* Ga4P2AsSb (#82): PET-MAD-S 1.6+D3(BJ) (machine-learned potential) (remark: without LO-TO splitting) maximum zone-center phonon frequency (no LO-TO splitting) 359 cm^-1
* CuPt-ordered InP0.5As0.5, +1.5% equibiaxial strain in (0001): DFT-PBE (remark: without LO-TO splitting) maximum zone-center phonon frequency (no LO-TO splitting) 287 cm^-1
* ordered KCl0.5Br0.5 (#166): DFT-PBE (remark: without LO-TO splitting) maximum zone-center phonon frequency (no LO-TO splitting) 144 cm^-1
* ordered AlSe0.5S0.5 (#164), with the lattice vectors of Ga2SeS: PBE+D3(BJ) (remark: without LO-TO splitting) maximum zone-center phonon frequency (no LO-TO splitting) 474 cm^-1
* Ta2ScLaSe8 (#8): MACE-MPA-0 (machine-learned potential) (remark: without LO-TO splitting) maximum zone-center phonon frequency (no LO-TO splitting) 273 cm^-1
* Mg3Sb2P4 (#215), +1.2% equibiaxial strain in (001): DFT-PBEsol (remark: without LO-TO splitting) maximum zone-center phonon frequency (no LO-TO splitting) 314 cm^-1
* AlCoMnSi (#216), +1.5% strain applied along the [111] axis: DFT-PBE (remark: without LO-TO splitting) maximum zone-center phonon frequency (no LO-TO splitting) 367 cm^-1
* ordered Sn0.5Ge0.5 (#216): PET-MAD-S 1.6 (machine-learned potential) (remark: without LO-TO splitting) maximum zone-center phonon frequency (no LO-TO splitting) 226 cm^-1
* In4ZnMgO8 (#216): SevenNet-0 (machine-learned potential) (remark: without LO-TO splitting) maximum zone-center phonon frequency (no LO-TO splitting) 560 cm^-1
* trigonal tellurium, -1.5% strain applied along the [11-20] axis: DFT-PBE (remark: without LO-TO splitting) maximum zone-center phonon frequency (no LO-TO splitting) 126 cm^-1 [lab value: unstrained Te (P3221): highest zone-centre phonon 141 cm⁻¹ (Raman at room temperature)]
* ordered Mo0.5W0.5Te2, freestanding sheet: Stillinger-Weber (force field) (remark: without LO-TO splitting) maximum zone-center phonon frequency (no LO-TO splitting) 315 cm^-1
* CdPbSSe (#123): PET-OMat-S (machine-learned potential) (remark: without LO-TO splitting) maximum zone-center phonon frequency (no LO-TO splitting) 120 cm^-1
* Pd2YSi2 (#139): PET-OMAD-S (machine-learned potential) (remark: without LO-TO splitting) maximum zone-center phonon frequency (no LO-TO splitting) 443 cm^-1
* ZrO2 (zirconium oxide) (#137), -1.5% equibiaxial strain in (100): DFT-PBE (remark: without LO-TO splitting) maximum zone-center phonon frequency (no LO-TO splitting) 636 cm^-1 [lab value: unstrained ZrO2 (tetragonal, P42/nmc): highest zone-centre phonon 648 cm⁻¹ (powder, Raman spectroscopy)]
* Pd2LaAs2 (#123): PW91 (remark: without LO-TO splitting) maximum zone-center phonon frequency (no LO-TO splitting) 193 cm^-1
* Mn3PtNi8 (P4/mmm): PET-OMat-S (machine-learned potential) (remark: without LO-TO splitting) maximum zone-center phonon frequency (no LO-TO splitting) 280 cm^-1
* SnO (tin(II) oxide) (#31), -1% strain applied along the [001] axis: PBEsol+D3(BJ) (remark: doubtful: it relaxed to a cell whose proportions differ from the given one's by over 8%; without LO-TO splitting) maximum zone-center phonon frequency (no LO-TO splitting) 459 cm^-1
* InYN2 (#129): PET-MAD-S 1.6 (machine-learned potential) (remark: without LO-TO splitting) maximum zone-center phonon frequency (no LO-TO splitting) 605 cm^-1
* fluorite-type CoSi2 (Fm-3m): PW91 (remark: without LO-TO splitting) maximum zone-center phonon frequency (no LO-TO splitting) 330 cm^-1
* 3R-CuYO2, uniaxial strain ∥ [0001]: +1%, transverse dimensions constant: SevenNet-0 (machine-learned potential) (remark: without LO-TO splitting) maximum zone-center phonon frequency (no LO-TO splitting) 672 cm^-1
* AgPt2YO4 (I4/mmm): MACE-MPA-0 (machine-learned potential) (remark: without LO-TO splitting) maximum zone-center phonon frequency (no LO-TO splitting) 632 cm^-1
* δ-niobium(III) nitride: DFT-r2SCAN (remark: without LO-TO splitting) maximum zone-center phonon frequency (no LO-TO splitting) 384 cm^-1
* NbS2 (niobium(IV) sulfide), freestanding sheet, +1% equibiaxial in-plane strain: PET-OMat-S (machine-learned potential) (remark: without LO-TO splitting) maximum zone-center phonon frequency (no LO-TO splitting) 364 cm^-1
* GeSi5N8 (Pm), -2.4% biaxial strain in the (100) plane: DFT-PBEsol (remark: without LO-TO splitting) maximum zone-center phonon frequency (no LO-TO splitting) 1073 cm^-1